Computed values

BiAu3I6 (P312)
functional: DD-RSH-CAM with spin-orbit coupling
theoretical bandgap: 2.24 eV

Zr₂O (P3̄m1, no. 164)
functional: DFT-PBEsol
average volume per atom: 15.7 Å³/atom

Li3Tl2Al2F11 (P1)
functional: DFT-r2SCAN
average volume per atom: 13.1 Å³/atom

NaPt₂Te (R3̄m, no. 166)
functional: DFT-r2SCAN
E_form: -0.23 eV/atom

FeAl₂F₉ (P3̄m1, no. 164)
functional: r²SCAN+U
net magnetic moment μ: 0.00 Bohr magnetons per atom

(H₃O)₂Ca(SO₄)₂ (P1̄, no. 2)
functional: an optimally tuned hybrid
theoretical bandgap: 10.20 eV

CsCo(SeO₄)₂ (P3̄, no. 147)
functional: r²SCAN+U
average volume per atom: 16.4 Å³/atom

PdCl₂ (palladium(II) chloride) (P3̄m1, no. 164)
functional: r²SCAN+rVV10
E_form: -0.64 eV/atom
measured: PdCl2 (phase not stated): formation enthalpy = -41 kcal/mol (298 K)

CsAlSiO₄ (C2/m, no. 12)
functional: r²SCAN+rVV10
average volume per atom: 16.1 Å³/atom
measured: CsAlSiO4 (Pna21): volume = 16.22 Å³/atom (diffraction)

Pb₂AuI₇ (I2₁2₁2₁, no. 24)
functional: DFT-PBE
theoretical bandgap: 0.76 eV

KSn₂As₂ (P6₃/mmc, no. 194)
functional: DFT-r2SCAN
E_form: -0.35 eV/atom

tetragonal CsPb₂Br₅
functional: an optimally tuned hybrid (PBE-based)
tuned short-range exact-exchange admixture: 38.4 %
quadratic spread of the Wannier function used to tune the functional: 2.39 Å²